Calculated properties

S2 Se1 Zn3 [Cc, no. 9] | DFT-LDA | volume: 19 Å³/atom
Ge1 N4 O2 Si2 Zr1 [P1, no. 1] | SevenNet-0 (machine-learned potential) | volume: 14 Å³/atom
C2 Si1 Zr1 [P6₃mc, no. 186] | DFT (PBEsol) | volume: 13 Å³/atom
3R-MoS₂ [R3m, no. 160] | DFT-LDA | volume: 17 Å³/atom [observed: volume 17.68 Å³/atom (diffraction)]
wurtzite HgS [P63mc] | DFT (r2SCAN) | volume: 26 Å³/atom [observed: HgS (F-43m): volume 25.05 Å³/atom (diffraction)]
Ag2 In3 [P3̄m1, no. 164] | PET-OMat-S (machine-learned potential) | volume: 24 Å³/atom
In1 O6 Sc3 [R3, no. 146] | DFT (PBEsol) | volume: 12 Å³/atom
In4AlP4Sb [I-4] | PBE+D3(BJ) | volume: 26 Å³/atom